DFT results

fcc Ca [Fm3̄m] | r²SCAN+D3(BJ) | V/N: 42 A^3/atom; vs experiment: volume = 43.63 Å³/atom (299 K, diffraction)
AlBP2 [P-4m2] | revPBE | V/N: 16 A^3/atom
GaSb | PBE+D3(BJ) | V/N: 29 A^3/atom
orthorhombic HfTi₂SiO₈ [Pmm2] | MACE-MPA-0 (machine-learned potential) | V/N: 12 A^3/atom
tetragonal YSc₂In₃N₆ [P4mm], ordering with P4mm symmetry, 0% of pairs unlike | DFT-r2SCAN | V/N: 13 A^3/atom
tetragonal PdPbBi [I4mm], under biaxial strain of +0.5% in the (001) plane | PBE+D3(BJ) | V/N: 24 A^3/atom
tetragonal Li₂ZnSnS₄ [I4̄2m], uniaxial strain ∥ [100]: -1.5% | DFT (LDA) | V/N: 20 A^3/atom
tetragonal AuIn₃ [P4/mmm] | DFT-r2SCAN | V/N: 24 A^3/atom
cinnabar-type HgTe | PET-MAD-S 1.6+D3(BJ) (machine-learned potential) | V/N: 32 A^3/atom; vs experiment: HgTe (F-43m): volume = 33.70 Å³/atom (diffraction)
trigonal Co₂NiSi₆ [P3̄m1] | SevenNet-0 (machine-learned potential) | V/N: 13 A^3/atom
La2AsF2Cl [P4mm] | DFT-PBE | V/N: 21 A^3/atom
rhombohedral Pb₃CdSSe₃ [R3m], under biaxial strain of -2% in the (0001) plane | PET-OMAD-S (machine-learned potential) | V/N: 26 A^3/atom
NiAs-type PdSb | PET-OMat-S (machine-learned potential) | V/N: 21 A^3/atom; vs experiment: volume = 20.10 Å³/atom (diffraction)
orthorhombic Ti₂CuAl [Cmmm], uniaxial strain ∥ [100]: +2.4% | DFT-r2SCAN | V/N: 15 A^3/atom
spinel CdGa₂O₄, under biaxial strain of +0.5% in the (001) plane | GFN1-xTB (tight binding) | V/N: 12 A^3/atom
Co2Ag2AlSb [P3m1] | DFT-PBE | V/N: 17 A^3/atom